Simulation summary

| Formula | Space group | Case | Method | Result | experiment |
|---|---|---|---|---|---|
| rhombohedral Ni4Sn | R-3m, #166 | - | GGA-PBEsol | DOS within ~0.2 eV of E_F 1.441 states/eV per atom; spin polarisation of the electronic states near the Fermi level -62.44 %; maximum site-projected spin moment 0.646 μB | - |
| trigonal W2TiSe4Te2 | P3m1, #156 | - | HSE | DOS within ~0.2 eV of E_F 0.194 states/eV per atom | - |
| monoclinic BaLaNiSbO6 | Cm, #8 | - | HSE | calculated band gap E_g 3.90 eV | - |
| Lu4CGa2 | I4/mmm | - | GGA-PBEsol | ΔE_f -0.46 eV per atom | - |
| orthorhombic Ti2PtSiGe | Cmmm, #65 | - | r²SCAN | total-energy difference E − E(ordered Pmc21) 5.759 meV per atom | - |
| cubic MnBiO3 | Pm-3m, #221 | - | r²SCAN+rVV10 | volume 11.5 Å^3/atom | - |
| Y7In2Se3 | C2/m | -1.5% biaxial strain in the (001) plane | LDA | calculated band gap E_g 0.00 eV | - |
| HfZr6In | Amm2 | - | r²SCAN | volume 22.9 Å^3/atom | - |
| monoclinic Ga4Al2P3As3 | Pm, #6 | +2.4% uniaxial deformation along [100] | r²SCAN+D3(BJ) | effective mass of electrons 0.21 mₑ | - |
| tetragonal double perovskite Cs2AgAuCl6 | - | - | rSCAN | effective mass of electrons 0.32 mₑ | - |
| Ni2SiO4 | Fd-3m | +3% biaxial strain in the (001) plane | DD-RSH-CAM | maximum site-projected spin moment 1.816 μB | unstrained Ni2SiO4 (Pnma): ordered moment 2.03 μB (for Ni, 2 K, neutron powder diffraction) |
| trigonal RhPt6Ag3 | P3m1, #156 | - | GGA-PBEsol | magnetic moment 0.03 μB per atom | - |